crystal, space group, case, functional, remark, result, measured
HgZnGaBi2, P2/m, -, PBE, -, ρ 8.635 g/cm³; mean nearest-neighbour distance 2.937 angstrom; unit cell dimension a 4.487 angstrom; unit-cell parameter b 4.307 angstrom; length of lattice vector c 7.801 angstrom; lattice angle β of the conventional cell 106.0 degrees, -
Li2BrCl, R-3m, -, r²SCAN, -, ρ 2.914 g/cm³; mean nearest-neighbour distance 2.620 angstrom, -
Cu3Au3Sn2, R-3m, -, PBEsol, -, ρ 12.81 g/cm³; mean nearest-neighbour distance 2.643 angstrom; unit cell dimension a 4.524 angstrom; length of lattice vector c 22.35 angstrom; average Cu-site bond length (first coordination sphere) 2.789 angstrom, -
Zn2GeSe3, P3m1, -, rev-vdW-DF2, -, ρ 4.741 g/cm³; mean nearest-neighbour distance 2.503 angstrom; unit cell dimension a 4.027 angstrom; length of lattice vector c 10.98 angstrom; average Se-site bond length (first coordination sphere) 2.527 angstrom, -
Ga5AlN6, Pm, -, PBEsol, -, ρ 5.672 g/cm³; mean nearest-neighbour distance 1.927 angstrom; unit cell dimension a 5.481 angstrom; unit-cell parameter b 3.167 angstrom; length of lattice vector c 7.753 angstrom; lattice angle β of the conventional cell 90.04 degrees, -
cubic TiO2, Fm-3m, -, r²SCAN, -, ρ 4.816 g/cm³; mean nearest-neighbour distance 2.076 angstrom; unit cell dimension a 4.794 angstrom; average Ti-site bond length (8 nearest neighbors) 2.076 angstrom, TiO2 (α): density = 4.14 g/cm³
YScAuGa, P-43m, (001) in-plane biaxial strain of -1.6%, PBEsol, -, ρ 8.189 g/cm³; mean nearest-neighbour distance 2.946 angstrom; min. Au–1NN distance 2.935 angstrom; d_max from Au to its first coordination shell 3.021 angstrom; (001) out-of-plane strain 2.342 %, -
ilmenite-type MnSnO3, -, -, PBE, -, ρ 5.927 g/cm³; mean nearest-neighbour distance 2.086 angstrom; unit cell dimension a 5.419 angstrom; length of lattice vector c 14.65 angstrom; average Sn-site bond length (6 nearest neighbors) 2.117 angstrom, "a = 5.359, c = 14.505 Å (diffraction)"
Ca3LaSi8, P-4m2, -, r²SCAN, -, ρ 3.197 g/cm³; mean nearest-neighbour distance 2.556 angstrom; unit cell dimension a 4.319 angstrom; length of lattice vector c 13.47 angstrom; average Si-site bond length (3 nearest neighbors) 2.373 angstrom, -
cubic K2SnBr6, Fm-3m, (001) in-plane biaxial strain of -0.8%, r²SCAN, -, ρ 3.762 g/cm³; mean nearest-neighbour distance 2.862 angstrom; min. Br–1NN distance 2.611 angstrom; d_max from Br to its first coordination shell 2.621 angstrom; (001) out-of-plane strain 0.873 %, unstrained K2SnBr6 (phase not stated): density = 3.783 g/cm³
TaCr2, P6_3/mmc, -, r²SCAN, -, ρ 11.53 g/cm³; mean nearest-neighbour distance 2.549 angstrom; unit cell dimension a 4.869 angstrom; length of lattice vector c 7.993 angstrom; average Ta-site bond length (16 nearest neighbors) 2.889 angstrom, "density = 11.2 g/cm³ (C14), a = 4.932, c = 8.082 Å (MgZn2 type (C14))"
Sr2NbSnO6, P4/mmm, -, PBE, -, ρ 5.752 g/cm³; mean nearest-neighbour distance 2.207 angstrom; unit cell dimension a 4.112 angstrom; length of lattice vector c 8.244 angstrom; average Sr-site bond length (12 nearest neighbors) 2.910 angstrom, -
SrMnO3, I4/mcm, -, PBEsol, -, ρ 5.889 g/cm³; mean nearest-neighbour distance 2.037 angstrom; unit cell dimension a 5.335 angstrom; length of lattice vector c 7.550 angstrom; average Sr-site bond length (8 nearest neighbors) 2.653 angstrom, -
AuBiS2, P3m1, -, PBE+D3(BJ), -, ρ 7.434 g/cm³; mean nearest-neighbour distance 2.586 angstrom, -
PbVGe2, R3m, -, PBE, not the ground state, ρ 7.625 g/cm³; mean nearest-neighbour distance 2.680 angstrom; unit cell dimension a 3.711 angstrom; length of lattice vector c 22.09 angstrom; average V-site bond length (4 nearest neighbors) 2.636 angstrom, -
Ti2SiGe3, P3m1, -, PBEsol, -, ρ 4.976 g/cm³; mean nearest-neighbour distance 2.273 angstrom; unit cell dimension a 3.376 angstrom; length of lattice vector c 11.55 angstrom; average Ti-site bond length (4 nearest neighbors) 2.438 angstrom, -
Co4Fe4CO, Pmmm, -, PBEsol, -, ρ 7.894 g/cm³; mean nearest-neighbour distance 1.997 angstrom; unit cell dimension a 3.721 angstrom; unit-cell parameter b 3.725 angstrom; length of lattice vector c 7.394 angstrom; average Co-site bond length (2 nearest neighbors) 1.855 angstrom, -
SnPbZr2O6, Pmm2, -, PBE, -, ρ 6.747 g/cm³; mean nearest-neighbour distance 2.127 angstrom; unit cell dimension a 4.126 angstrom; unit-cell parameter b 8.296 angstrom; length of lattice vector c 4.346 angstrom, -
La2CdGa, Amm2, -, PBE, -, ρ 6.584 g/cm³; mean nearest-neighbour distance 3.106 angstrom; unit cell dimension a 4.784 angstrom; unit-cell parameter b 3.894 angstrom; length of lattice vector c 12.46 angstrom; average Ga-site bond length (2 nearest neighbors) 2.950 angstrom, -
ZnCdCuO3, P4mm, -, r2SCAN+rVV10, -, ρ 6.373 g/cm³; mean nearest-neighbour distance 2.027 angstrom; unit cell dimension a 3.929 angstrom; length of lattice vector c 9.769 angstrom; average Cu-site bond length (4 nearest neighbors) 1.983 angstrom, -
Sn2CGe, R3m, -, PBEsol, -, ρ 6.130 g/cm³; mean nearest-neighbour distance 2.340 angstrom; unit cell dimension a 3.918 angstrom; length of lattice vector c 39.38 angstrom; average Sn-site bond length (first coordination sphere) 2.386 angstrom, -
ZrSe2, P6_3/mmc, -, r2SCAN+D3(BJ), -, ρ 5.388 g/cm³; mean nearest-neighbour distance 2.709 angstrom; unit cell dimension a 3.692 angstrom; length of lattice vector c 13.01 angstrom; closest interatomic contact involving zirconium 2.709 angstrom, "ZrSe2 (hexagonal, P-3m1): density = 5.48 g/cm³"
beta-CoAl, -, (110) in-plane biaxial strain of +0.5%, PBE, -, ρ 6.106 g/cm³; mean nearest-neighbour distance 2.470 angstrom; min. Al–1NN distance 2.470 angstrom; d_max from Al to its first coordination shell 2.482 angstrom; (110) out-of-plane strain -0.272 %, "unstrained CoAl (B2, Pm-3m): density = 6.14 g/cm³ (from lattice parameters)"
SnPbTi2O6, P4mm, -, PBE, -, ρ 6.110 g/cm³; mean nearest-neighbour distance 1.977 angstrom; unit cell dimension a 5.415 angstrom; length of lattice vector c 4.797 angstrom, -